Simulation summary

Q: What does PBE give for ZrNbO4 (R-3m) (uniaxially strained by -1.5% along [11-20])?
A: The D(E) averaged from about 0.2 eV below to about 0.2 eV above EF is 0.957 states/eV per atom, the ΔE vs. the undeformed cell is 1.380 meV/atom and the uniaxial stress (tension positive) is -2.491 GPa.

Q: What does PBE+D3(BJ) give for WTiS3Se (P3m1)?
A: The ΔEf is -1.0 eV atom⁻¹.

Q: What does MACE-MPA-0 (machine-learned potential) give for LuBi2O4Cl (P4/mmm)?
A: The C44 is 14.18 GPa, the polycrystalline Poisson's ratio ν (Hill average) is 0.304, the polycrystalline P-wave velocity is 3.590 km s⁻¹, the transverse elastic wave velocity in the polycrystal is 1.905 km s⁻¹ and the Debye temperature from elastic constants is 247.2 K.

Task: estimate the PBEsol result for stannite Cu2ZnGeSe4 (at 4 GPa).
Answer: volume 20 Å³ per atom
Experimentally, Cu2ZnGeSe4 (I-42m) at ambient pressure has a volume of 21.73 Å³/atom (diffraction).

Q: What does LDA give for CsPbI2Br perovskite (P4/mmm)?
A: The theoretical minimum vertical band gap is 1.317 eV.

Q: What does PBEsol give for cubic perovskite PbSnO3 (Pm-3m) (at 5 GPa)?
A: The shear modulus (VRH average) is 94.11 GPa, the Hill-averaged Young's modulus is 241.8 GPa, the C11 is 336.6 GPa, the C12 is 112.2 GPa and the C44 is 83.67 GPa.

Task: estimate the PET-OMat-S (machine-learned potential) result for Co2NCl (P3m1).
Answer: ΔEf 0.0 eV atom⁻¹

Q: What does SevenNet-0 (machine-learned potential) give for ThCr2Si2-type BaNi2As2?
A: The volume is 20 Å³ per atom.

Q: What does GLLB-SC give for LiOH (P4/nmm)?
A: The theoretical minimum vertical band gap is 8.306 eV.

Task: estimate the PBEsol result for K5AuO2I2 (Pbam) (at 4 GPa).
Answer: lattice parameter a 6.830 Å, unit cell dimension b 13.43 Å, c 5.222 Å, ρ 4.705 g/cm3, nearest-neighbor distance averaged over all atoms 2.555 Å and min. O–1NN distance 2.004 Å
In the lab, K5AuO2I2 (Pbam) shows a = 7.204, b = 14.027, c = 5.511 Å (diffraction, on the paper's own axes).

Task: estimate the PBE result for Ga2GeSiO7 (Cm).
Answer: ΔEf -2.0 eV atom⁻¹

Task: estimate the PBE result for InAlP2 (R3m) (-2% biaxial strain in the (0001) plane).
Answer: lattice strain perpendicular to the (0001) planes 1.100 %

Q: What does PBEsol give for SrIn2As2 (P63/mmc) (-3.6% uniaxial strain along [11-20], other dimensions held) (remark: without LO-TO splitting)?
A: The top zone-centre optical mode is 214 1/cm.

Task: estimate the SCAN result for CoAg (Pm-3m) (remark: doubtful: it includes the strain energy of another functional's geometry).
Answer: ΔEf 0.6 eV atom⁻¹

Task: estimate the r2SCAN result for Tl2AuCuO2 (C2/m).
Answer: bulk modulus K 22 GPa

Q: What does PBEsol give for Ru3Ir (Imm2) (-1.6% biaxial strain in the (100) plane)?
A: The theoretical E_gap is 0.0 eV.

Q: What does PBEsol give for TiAl3 (Pmm2)?
A: The ΔEf is -0.3 eV atom⁻¹.
In experiments on TiAl3 (γ, I4/mmm), the formation enthalpy is -142.3 kJ/mol.

Q: What does HSE06 give for HfZr2O6 (P-3m1)?
A: The theoretical minimum vertical band gap is 5.401 eV.

Q: What does TPSS give for Co3Ni5Si3Ge (Pm) (sheared by +3.38% between the [001] and [100] axes)?
A: The D(E) averaged from about 0.4 eV below to about 0.4 eV above EF is 0.623 states/eV per atom.

Q: What does r2SCAN give for SnGeSi2O8 (P1)?
A: The lattice parameter a is 5.125 Å, the unit cell dimension b is 5.201 Å, the c is 9.077 Å, the ρ is 3.115 g/cm3, the nearest-neighbor distance averaged over all atoms is 1.685 Å and the min. Ge–1NN distance is 1.740 Å.

Task: estimate the PBE result for Ti2CAl (R-3m) (at 2 GPa).
Answer: theoretical E_gap 0.0 eV
Measurements on Ti2CAl (MAX phase) at ambient pressure find a band gap of 0 eV (metallic, no gap).

Q: What does WC give for a sheet of AsI3 (+0.5% biaxial strain in its plane)?
A: The ionization energy is 6.2 eV.

Task: estimate the PET-OMAD-S (machine-learned potential) result for PtPdSi2 (Pmn21) (+2% biaxial strain parallel to (010)).
Answer: ΔE vs. the undeformed cell 8.037 meV/atom and mean in-plane stress (negative in compression) 4.378 GPa

Q: What does PBE give for Pb2CrReO6 (Fm-3m) (remark: doubtful)?
A: The magnetic moment per atom is 0.1 Bohr magnetons per atom.

Q: What does LDA give for Ga2TeSe (P3m1)?
A: The C33 is 32.10 GPa, the C44 is 12.09 GPa and the polycrystalline Poisson's ratio ν (Hill average) is 0.240.

Task: estimate the mBJ result for SnSiN2O (Cc).
Answer: theoretical E_gap 3.5 eV

Q: What does PBEsol give for LiMg14Sn (Amm2)?
A: The volume is 22 Å³ per atom.

Task: estimate the PBEsol result for a nanosheet of Bi2InSb3Se9.
Answer: nearest-neighbor distance averaged over all atoms 2.793 Å, vertical height h between the lowest and highest atoms 6.898 Å, lattice parameter a 4.020 Å, unit cell dimension b 20.96 Å and average first-shell bond length around the Se site 2.885 Å

Q: What does PBEsol give for Ni5Ge3 (C2/c) (at 5 GPa)?
A: The maximum first-shell bond length around germanium is 2.681 Å and the volumetric change is -2.540 %.

Q: What does PBEsol give for a nanosheet of In3Al2GaS6 (remark: doubtful)?
A: The conduction band minimum below the vacuum level is 4.6 eV.

Task: estimate the PBE result for Sn3Si2C (I-4m2) (remark: without LO-TO splitting).
Answer: top zone-centre optical mode 447 1/cm

Q: What does vdW-DF-cx give for MgCdSnGeO6 (R3) (+3% biaxial strain in the (0001) plane, other dimensions held)?
A: The theoretical minimum vertical band gap is 0.879 eV.